compound  symmetry  system  theory  result  experiment
LaBiO2Se  P21/m  +3% uniaxial strain along [001]  PBEsol  static relative permittivity 32.5  -
orthorhombic Ti₃VC₂N₂  Cmmm, orthorhombic  -  r²SCAN-L  atomic volume 9.5 Å³/atom  -
trigonal PdAg₂F₆  P3̄1m, trigonal  -  vdW-DF3-opt1  E_f -1.28 eV per atom  -
orthorhombic InAsO₄ (indium(III) arsenate)  Cmmm, orthorhombic  -  PET-OMAD-S (machine-learned potential)  lowest optical-branch frequency at the BZ center (negative for an imaginary mode) 18.27 cm-1  -
orthorhombic TiV₂RuN₂  Imm2, orthorhombic  -  HSE06  calculated energy band gap 0.00 eV  -
tetragonal VPt  P4/mmm, tetragonal  -  SCAN  average vF 5.173 10⁵ m/s  -
hexagonal BaZn₂Sn₃  P6/mmm, hexagonal  -  r2SCAN  E_f -0.22 eV per atom  -
B11 TiAg  P4/nmm, tetragonal  -  revTPSS  atomic volume 16.7 Å³/atom  TiAg (P4/mmm): volume 17.17 Å³/atom (diffraction)